Calculated properties

[GGA-PBE] monoclinic Se (C2/m), at 3 GPa: Fermi-surface average of vF = 5.662 10⁵ m/s
[r2SCAN+D4] fcc Ca (Fm-3m): atomic volume = 43 Å^3/atom [observed: volume = 43.34 Å³/atom (diffraction)]
[GGA-PBEsol] 21R-SiC, +0.8% biaxial strain in the (10-10) plane: atomic volume = 10 Å^3/atom [observed: unstrained SiC (P3m1): volume = 10.33 Å³/atom (diffraction)]
[DFT-LDA] trigonal Mo2Se3Te (P3m1): electron effective mass m* = 0.51 m₀
[PET-OMat-S (machine-learned potential)] TaNb3P4 (C2), -1.5% biaxial strain in the (001) plane: lowest zone-center optical phonon frequency (negative if imaginary) = 134.8 cm-1
[GGA-PBE] orthorhombic NbMnB2 (Amm2): magnetization M = 0.5 Bohr magnetons per atom
[GGA-PBE] tetragonal ZrTiN2 (P4/mmm), -1.2% biaxial strain in the (001) plane: mean density of states in a window of roughly ±0.2 eV centred on EF = 0.422 states/eV per atom, Fermi-surface average of vF = 7.086 10⁵ m/s, strain energy = 6.025 meV/atom, average in-plane stress (tensile positive) = -7.384 GPa
[GGA-PBE] monoclinic ZnCdBi4Se8 (C2): reciprocal of the direction-averaged inverse hole effective mass = 0.384 m₀
[PBE0] rhombohedral Na3H6PO7 (R3): calculated minimum vertical band gap = 7.246 eV
[GGA-PBEsol] WMoTe4, 2D sheet, -2% biaxial strain in its plane: lowest zone-center optical phonon frequency (negative if imaginary) = 78.05 cm-1
[GGA-PBEsol] CsCl-type RuAl (remark: without LO-TO splitting): ω_max(Γ) = 322 cm-1
[rev-vdW-DF2] SnSSe, 2D sheet, +1.2% biaxial strain in its plane (remark: without LO-TO splitting): ω_max(Γ) = 304 cm-1
[GGA-PBE] monoclinic LuScTa2O8 (P2) (remark: doubtful): reciprocal of the direction-averaged inverse hole effective mass = 2.551 m₀
[GFN1-xTB (tight binding)] 3C-GaP: atomic volume = 23 Å^3/atom [observed: volume = 20.24 Å³/atom (diffraction)]
[GGA-PBEsol] orthorhombic Be7HgSe6Te2 (Amm2): atomic volume = 19 Å^3/atom
[GGA-PBE] rhombohedral NbCrCSi (R3m), at 6 GPa: magnetization M = 0.2 Bohr magnetons per atom
[PBE+U] triclinic K6PbNiO5 (P-1): E_f = -1.4 eV/atom
[rev-vdW-DF2] orthorhombic TiRu3Al6 (Amm2): mean density of states in a window of roughly ±0.2 eV centred on EF = 0.420 states/eV per atom
[GLLB-SC] cubic Ga3AlN4 (P-43m): calculated minimum vertical band gap = 3.822 eV [observed: Ga3AlN4 (alloy, P63mc): band gap = 3.95 eV (film, 106 nm, 300 K, spectroscopic ellipsometry)]
[r²SCAN] monoclinic CoPt2NiSi4 (Pm), -2% biaxial strain in the (010) plane (remark: doubtful: the average over energy may be far from the value at the Fermi level itself, and can even change the other way): mean density of states in a window of roughly ±0.2 eV centred on EF = 0.272 states/eV per atom
[vdW-DF-C09] HfZrN2 (P-6m2), +1.5% biaxial strain in the (10-10) plane: atomic volume = 12 Å^3/atom
[GGA-PBEsol] Al4PAs2Sb (Pmm2): E_f = -0.4 eV/atom
[HSE] ScVNb2O8 (C222), on the lattice of ScAlNb2O8: maximum site-projected spin moment = 1.791 μ_B
[PET-MAD-S 1.6 (machine-learned potential)] CdAl (Fd-3m): elastic stiffness constant C11 = 52.22 GPa, elastic stiffness constant C12 = 78.48 GPa, elastic stiffness constant C44 = 7.21 GPa